In experiments on GdPd3 (Pm-3m), the saturation moment per atom is 1.75 μB (cubic AuCu3 type, 1.8 K, isothermal magnetisation). Within B3LYP, GdPd<sub>3</sub> [Pm-3m] is found to have a total magnetic moment per atom of 1.77 μ_B/atom.
When MnNiSb (F-43m) is measured, the saturation moment per atom is 1.33 μB (C1_b half-Heusler). C1b MnNiSb was studied in LAK, where its total magnetic moment per atom equals 1.37 μ_B/atom.
Within BEEF-vdW, Ni<sub>2</sub>TiIn [Fm-3m] is found to have a total magnetic moment per atom of 0.00 μ_B/atom.
When MnSe2 (P-3m1) is measured, the saturation moment per atom is 1.3 μB (monolayer, film, approximate, MBE-grown on GaSe-seeded GaAs). pyrite-type MnSe<sub>2</sub> was studied in PBE0 (remark: in its own antiferromagnetic order), where its total magnetic moment per atom equals 0.00 μ_B/atom.
Within revTPSS, Td-WTe<sub>2</sub> is found to have a total magnetic moment per atom of 0.00 μ_B/atom.
Fe<sub>2</sub>MnGa [Fm-3m] was studied in PBEsol (remark: in its own antiferromagnetic order), where its total magnetic moment per atom equals 0.00 μ_B/atom.
Within PBE, Pd2TiIn [Fm-3m] is found to have a total magnetic moment per atom of 0.00 μ_B/atom.
lacunar spinel GaNb<sub>4</sub>S<sub>8</sub> was studied in r²SCANh, where its total magnetic moment per atom equals 0.00 μ_B/atom.
Within r²SCAN+D4, Mo<sub>5</sub>Ge<sub>3</sub> [P6<sub>3</sub>/mcm] (remark: in its own antiferromagnetic order) is found to have a total magnetic moment per atom of 0.00 μ_B/atom.
Within PBEsol, C15 ZrCr<sub>2</sub> is found to have a total magnetic moment per atom of 0.00 μ_B/atom.
Cr5B3 [I4/mcm] was studied in r²SCAN-L, where its total magnetic moment per atom equals 0.00 μ_B/atom.
UB<sub>4</sub> [P4/mbm] was studied in PBEsol, where its total magnetic moment per atom equals 0.00 μ_B/atom.